Computed values

Q: What does PBEsol give for a Hg_Ga center in GaIn₂As₂Sb (space group P3m1, trigonal) (sublattice concentration 1/4)?
A: The substitution energy is 0.67 eV.

Task: estimate the PBE+D3 result for a film, in (100) orientation, of Ga₂InP₂As (roughly 8 angstroms thick, using the ordered phase's crystallographic axes).
Answer: calculated smallest direct gap 1.370 eV

Q: What does r2SCAN give for a Cu_Li center in AgLi₃ (space group P6₃/mmc, hexagonal) (sublattice concentration 1/18)?
A: The density of states within about 0.4 eV of the Fermi level is 0.310 states/eV per atom.

Task: estimate the r2SCAN+rVV10 result for a neutral Ni vacancy in Na2NiO2 (space group Immm) (35-atom cell).
Answer: net spin moment of the cell 2 μB and largest spin moment on one atom 0.469 μB

Q: What does r2SCAN give for a Ca_Y center in yttrium orthoaluminate (YAlO₃) (space group R32, rhombohedral) (sublattice concentration 1/8)?
A: The net spin moment of the cell is 0.999 μB and the largest spin moment on one atom is 0.062 μB.

Q: What does PET-MAD-S 1.6 (machine-learned potential) give for a neutral Ge interstitial in GeBiSbTe4 (space group R3m) (28-atom cell, from the pure elements) (remark: doubtful: it includes the strain energy of another functional's geometry)?
A: The defect formation energy is 1.52 eV.

Task: estimate the rev-vdW-DF2 result for a N_S center in MoTaSSe₃ (space group P3m1, trigonal) (sublattice concentration 1/4).
Answer: density of states within about 0.4 eV of the Fermi level 0.424 states/eV per atom

Q: What does PBE+D3(BJ) give for MoWNbS₆ (space group Cm, monoclinic)?
A: The energy of formation is -1.06 eV/atom.

Task: estimate the r2SCAN result for a Si_Al center (next to 6 Al, 3 Cu and 3 Rh) in Al₂Cu₂Rh (space group R3m, rhombohedral) (with 25% silicon).
Answer: density of states within about 0.4 eV of the Fermi level 0.430 states/eV per atom

Q: What does rVV10 give for a N_O center in montroydite (mercuric oxide) (sublattice concentration 1/16)?
A: The substitution energy is 3.62 eV.

Task: estimate the HSE06@PBE result for the (001) surface of KI (space group Fm-3m) (14.4 Å film).
Answer: electron affinity 1.62 eV
When KI (Fm-3m) is measured, the electron affinity is 1.2 eV.

Q: What does LDA give for Cd₂Cu₃Co₃N₂ (space group P-4m2, tetragonal)?
A: The density of states within about 0.4 eV of the Fermi level is 0.669 states/eV per atom, the spin polarisation near the Fermi level is -35.96 % and the largest spin moment on one atom is 0.905 μB.

Q: What does r2SCAN+SOC give for a (1 0 0) slab of CuZrHf (space group I4mm, tetragonal) (6.3 Å thick film) (remark: doubtful: it includes the strain energy of another functional's geometry)?
A: The surface energy is 2.13 J/m2.

Q: What does LAK give for a Ga_Sn center in Zr₂CSn MAX phase (with 25% gallium)?
A: The density of states within about 0.4 eV of the Fermi level is 0.323 states/eV per atom.

Q: What does WC+SOC give for a (0 0 1) slab of B1 hafnium carbide (13.9 Å thick film)?
A: The density of states within about 0.2 eV of the Fermi level is 0.145 states/eV per atom.

Task: estimate the HSE06@PBE result for a (0 0 1) slab of monoclinic AlGaO₃ (space group C2/m, monoclinic) (22.2 Å thick film).
Answer: calculated smallest direct gap 3.758 eV
Measurements on AlGaO3 (alloy, R-3c) find a band gap of 6.45 eV (film, XPS energy-loss onset).